DFT results

| crystal | space group | system | theory | calculated bandgap [eV] | expt. |
|---|---|---|---|---|---|
| V4CrFe | P4/mmm | -1% biaxial strain in the (001) plane | PBEsol+DMFT | 0.0 | - |
| Cu$_5$Si (pentacopper silicide) | P-62m, #189 | -2% uniaxial strain along [11-20] | HISS | 0.0 | - |
| In$_3$Y$_2$Zn | Cm, #8 | - | HSE | 0.0 | - |
| BrI$_5$NaRb$_2$Rh | Cm, #8 | - | DD-r2SCANH | 3.2 | - |
| AsHMgSr | P3m1, #156 | - | revTPSS | 1.8 | - |
| SrNiSO6 | P312 | - | HSE | 3.2 | - |
| BiGaO$_3$ | Pmc2$_1$, #26 | - | DD-RSH-CAM | 4.3 | - |
| BeZnGe2P2As2 | P1 | - | HSE | 1.6 | - |
| ZnB2GeO6 | R-3 | - | B3LYP | 6.0 | - |
| ordered In$_{0.5}$Al$_{0.5}$P | R3m, #160 | +3% biaxial strain in the (11-20) plane | M11 | 6.4 | In0.5Al0.5P (alloy, F-43m): smallest direct gap = 2.61 eV (film, 6e+17 carriers per cm³, p-type cladding layer in laser structure, photoreflectance) |
| Sc2Se2S | Immm | - | r²SCAN | 0.7 | - |
| CoNiSi$_2$Zr | I-4m2, #119 | -2% uniaxial strain along [001] | r²SCAN | 0.0 | - |
| CuMg$_3$Rh$_2$ | Cmmm, #65 | - | HSE | 0.0 | - |
| CGa$_2$S | I-42d, #122 | -2.4% biaxial strain in the (100) plane | HSEsol | 2.2 | - |
| Rb3NbSeTe3 | R3m | - | HSE | 1.9 | - |
| HfSeTe | P3m1, #156 | +2.4% uniaxial strain along [11-20] | rVV10 | 0.0 | - |
| AuFe2Zn | P4/mmm | - | WC | 0.0 | - |
| CoGe | P6/mmm | - | WC | 0.0 | CoGe (P213): band gap = 0 eV (metallic, no gap) |
| KCN (potassium cyanide) | Cc, #9 | - | PBE0 | 7.9 | - |
| TlSbF6 | R-3m | +4.5% shear strain between [1-100] and [11-20] | GLLB-SC | 6.6 | - |
| AlGa$_3$O$_8$Zn$_2$ | R-3m, #166 | - | LDA | 2.9 | - |
| LuOsSi3 | I4mm | on the lattice of LaOsSi3 | GGA-PBEsol | 0.0 | - |
| ZnSiN2 | R3m | -1% biaxial strain in the (10-10) plane | r2SCAN+rVV10 | 1.2 | - |
| Ge$_2$PbTe$_3$ | Cm, #8 | +1% biaxial strain in the (001) plane | DD-r2SCANH | 0.8 | - |
| Ta5Co | P4/mmm | - | r²SCAN | 0.0 | - |
| LiRhSe$_2$ | R-3m, #166 | - | GGA-PBEsol | 0.5 | - |
| AcAgOS | P4/nmm, #129 | on the lattice of AcAgOSe | CAM-B3LYP | 4.7 | - |
| SSeZr | Cm, #8 | - | LDA | 0.5 | SSeZr (P-3m1): band gap = 1.46 eV (single crystal, n-type, approximate) |
| NbRu$_2$ | Immm, #71 | - | SOGGA | 0.0 | - |
| Cu$_2$In$_2$Pt$_2$TiZr | P-4m2, #115 | - | GGA-PBEsol | 0.0 | - |
| AuLa | Cmcm, #63 | - | vdW-DF | 0.0 | - |
| AgPt$_5$ | P4/mmm, #123 | - | GGA-PBEsol | 0.0 | - |